1. trigonal tantalum niobium titanium nitride (TaNb$_2$TiN$_4$) (P3m1): HSE06 computed band gap 0.00 eV
2. hexagonal strontium silicide (SrSi$_2$) (P6$_3$mc): HISS+SOC computed band gap 0.00 eV [expt.: SrSi2 (SrSi2 type, P4332): band gap 0.04 eV (thermal gap from carrier density at 180-300 K, Hall carrier density)]
3. L12 TiIr3 (Pm-3m), at 2 GPa: LDA computed band gap 0.00 eV
4. orthorhombic yttrium rhodium carbide (YRhC$_2$) (Amm2), uniaxially strained by +1% along [010]: PBEsol computed band gap 0.00 eV
5. tetragonal intermetallic Nb$_5$Mn (P4/mmm): HSE06 computed band gap 0.00 eV
6. rhombohedral F (R$\bar{3}$m), at 6 GPa: PBEsol+D3 computed band gap 1.87 eV
7. Cd4MgZnSe5Te (Cm): LDA computed band gap 0.45 eV
8. monoclinic vanadium molybdenum antimonide (VMoSb$_4$) (Cm): r²SCAN+SOC computed band gap 0.00 eV
9. GaAlS3 (Cc), +1% uniaxial strain along [001]: SOGGA11-X computed band gap 5.25 eV
10. Cd4Hg2STe5 (P3m1): PBEsol computed band gap 0.00 eV
11. tetragonal RbScF$_2$Br$_2$ (P4/mmm): DD-RSH-CAM computed band gap 7.57 eV
12. PtGe2 (Fm-3m), on the lattice of PtSn2: HSE06 computed band gap 0.00 eV [expt.: unstrained PtGe2 (Pnnm): band gap 0 eV (metallic, no gap)]
13. hexagonal palladium boride (PdB$_3$) (P$\bar{6}$m2): PBEsol computed band gap 0.00 eV
14. Ga2AlAsP4 (Amm2): PBEsol computed band gap 0.00 eV
15. Na2SnSTe2 (P3m1): PBEsol computed band gap 0.00 eV
16. Mn4S3Se (Cm): HISS (remark: not the ground state) computed band gap 2.39 eV
17. InGa2Al2P5 (I-4m2): HSE12s computed band gap 2.06 eV
18. cubic cesium gold bromide (Cs$_2$AuBr) (Fm$\bar{3}$m): HSEsol computed band gap 3.59 eV
19. trigonal magnesium zinc oxide (Mg$_5$ZnO$_6$) (P$\bar{3}$m1), +2.25% biaxial strain parallel to (0001), zero out-of-plane strain: revM11 computed band gap 11.12 eV
20. B2NP (Pmc21), +2.4% biaxial strain in the (001) plane: TASK computed band gap 1.29 eV
21. HfZrNbTe6 (P3m1), +1.6% biaxial strain in the (0001) plane: HSE03 computed band gap 0.00 eV
22. V2CGa (P63/mmc): HSE06 computed band gap 0.00 eV
23. chalcopyrite AgAlS2 (I-42d), +2.4% biaxial strain in the (110) plane, other dimensions held: MGGAC computed band gap 2.80 eV [expt.: unstrained AgAlS2 (I-42d): band gap 3.13 eV (single crystal, room-temperature gap)]
24. monoclinic scandium platinum silicide (ScPt$_2$Si$_2$) (C2/m): HSE12 computed band gap 0.00 eV